Computed values

[r2SCAN+rVV10] RuPd5 (P-62m), +3% uniaxial strain along [11-20]: near-Fermi-level density of states (DOS, window half-width ≈ 0.2 eV) = 1.814 states/eV per atom, ΔE vs. the undeformed cell = 7.154 meV per atom, uniaxial stress σ (positive in tension) = 5.071 GPa
[DFT-PBEsol] Ba2OTe (P4/nmm) (remark: without LO-TO splitting): ω_max(Γ) = 379 cm^-1
[DD-r2SCANH] GaAl2N3 (P3m1, no. 156): calculated band gap = 5.02 eV; vs lab value: GaAl2N3 (alloy, P63mc): band gap = 4.87 eV (film, optical transmittance and reflectance)
[DFT-PBEsol] RbTlCuAuI4 (C2, no. 5), -0.5% uniaxial strain along [100]: calculated lowest direct band-gap energy E_dir = 2.295 eV
[MACE-MPA-0+D3(BJ) (machine-learned potential)] Sb2SSeTe (P2_1/m, no. 11), +3% biaxial strain in the (010) plane: min. optical phonon freq. at Γ (imag. as negative) = 49.89 cm^-1
[N12] NbCo2Zn (Fm-3m), +2.4% biaxial strain in the (001) plane (remark: without LO-TO splitting): ω_max(Γ) = 244 cm^-1
[DFT-HSE06] Ti2PdNi3Al2 (P-4m2, no. 115): atomic volume = 13.1 A^3/atom
[r2SCAN+D3(BJ)] GeSeSO8 (Cm, no. 8): calculated band gap = 3.86 eV
[DD-RSH-CAM] MgCN2 (P6_3/mmc, no. 194): calculated lowest direct band-gap energy E_dir = 6.849 eV
[AM05] SrReGe (P4/nmm, no. 129) (remark: doubtful: it includes the strain energy of another functional's geometry): ΔHf = -0.07 eV/atom
[DFT-HSE06] AlNb2W3 (P2/m, no. 10): calculated band gap = 0.00 eV
[DFT-r2SCAN] GaN (P4_2/mnm, no. 136): atomic volume = 12.0 A^3/atom; vs lab value: GaN (P63mc): volume = 11.52 Å³/atom (diffraction)
[SG4] BaSnF4 (Amm2, no. 38): atomic volume = 18.8 A^3/atom
[DFT-HSE06] Rb3Br2Cl (Cmcm, no. 63), on the lattice of Cs3Br2Cl: calculated lowest direct band-gap energy E_dir = 5.147 eV
[AK13] Al3BP3Sb (Amm2) (remark: doubtful): average electron effective mass = 0.43 mₑ
[DFT-PBEsol] W2Nb2GeSi7 (P4mm, no. 99): elastic stiffness constant C33 = 459.7 GPa, elastic stiffness constant C44 = 201.1 GPa, Poisson's ratio (Voigt–Reuss–Hill average) = 0.180, longitudinal sound velocity vl (polycrystalline) = 7.212 km s⁻¹, polycrystalline transverse sound velocity = 4.507 km s⁻¹, Debye temperature from elastic constants = 612.2 K
[DFT-HSE06] V5Ag (P2/m, no. 10): calculated band gap = 0.00 eV
[DFT (LDA)] As4S3O (P1, no. 1) (remark: doubtful: it includes the strain energy of another functional's geometry): ΔHf = -0.25 eV/atom
[PBEsol+DMFT] SrRhGa (P4/nmm, no. 129), +1.5% biaxial strain in the (001) plane, other dimensions held: maximum long-time d-shell magnetic moment in the paramagnetic phase = 0.026 μ_B, maximum equal-time d-shell moment = 1.115 μ_B, quasiparticle mass renormalization = 1.031
[DFT-PBEsol] GaAl2P3 (I-4m2), +2.4% uniaxial strain along [001]: ΔE vs. the undeformed cell = 3.214 meV per atom, uniaxial stress σ (positive in tension) = 2.205 GPa
[DFT-HSE06] ZrSnSe2Te2 (C2/m, no. 12): calculated band gap = 0.00 eV
[PET-MAD-S 1.6 (machine-learned potential)] Na2SrAsF (P4/mmm): min. optical phonon freq. at Γ (imag. as negative) = 62.25 cm^-1
[PET-OMAD-S (machine-learned potential)] BeGa2SiN4 (I-42m, no. 121): shear modulus (VRH average) = 123.6 GPa, Hill-averaged Young's modulus = 307.5 GPa, elastic stiffness constant C11 = 300.8 GPa, elastic stiffness constant C12 = 140.1 GPa, elastic stiffness constant C13 = 149.9 GPa, elastic stiffness constant C33 = 319.4 GPa
[evGW@r2SCAN] KIn2ClBr2 (I4/mmm, no. 139): calculated band gap = 2.95 eV
[MVS] PdSi2 (Fm-3m, no. 225), on the lattice of PdAl2: near-Fermi-level density of states (DOS, window half-width ≈ 0.2 eV) = 0.293 states/eV per atom, Fermi-surface average of vF = 8.410 10⁵ m/s
[DFT-r2SCAN] BC8 Si: atomic volume = 18.3 A^3/atom; vs lab value: volume = 18.26 Å³/atom (diffraction)
[PBEsol+SOC] CrAu4 (C2/m, no. 12), +4.5% biaxial strain in the (001) plane, other dimensions held: net magnetic moment μ = 0.00 μB per atom
[PET-OMat-S+D3(BJ) (machine-learned potential)] Ag2InAlTe4 (I-4, no. 82): elastic stiffness constant C44 = 18.99 GPa, Poisson's ratio (Voigt–Reuss–Hill average) = 0.364, longitudinal sound velocity vl (polycrystalline) = 3.325 km s⁻¹, polycrystalline transverse sound velocity = 1.538 km s⁻¹, Debye temperature from elastic constants = 162.9 K
[evGW0@r2SCAN] ordered In0.5Al0.5N (P3m1, no. 156): calculated lowest direct band-gap energy E_dir = 2.157 eV; vs lab value: In0.5Al0.5N (alloy, wurtzite, P63mc): optical gap = 2.56 eV (film, sputtered on sapphire, degenerate n-type 10^20-10^21 cm-3, Burstein-Moss shifted)
[mBJ] TiSi4C5 (I-4m2, no. 119) (remark: doubtful): hole effective mass (harmonic mean over directions) = 0.666 mₑ
[DFT-HSE06] Cs2Rb2IBr3 (Cm, no. 8): calculated band gap = 4.78 eV
[DFT-PBEsol] MgTaNi2 (P4/mmm, no. 123) (remark: without LO-TO splitting): ω_max(Γ) = 274 cm^-1